DFT results

1. Li₂Er₄H₄S₅ in R3̄m, no. 166: GGA-PBEsol volume 14 Å3/atom
2. TlOCl in Aem2: r2SCAN+rVV10 volume 23 Å3/atom
3. K₂LuYO₄ in P2/m, no. 10: LDA volume 15 Å3/atom
4. CdCl₂ in C2/m, no. 12: r2SCAN+D4 volume 25 Å3/atom; vs measured: CdCl2 (R-3m): volume 24.94 Å³/atom (diffraction)
5. Rh₃TeS in P4mm, no. 99: r²SCAN volume 17 Å3/atom
6. MgAu₈ in P3̄1m, no. 162: r²SCAN volume 18 Å3/atom
7. Lu₂SF₄ in P4/mbm, no. 127: r²SCAN volume 17 Å3/atom
8. TbCoGe2 in Cmcm: r²SCAN volume 18 Å3/atom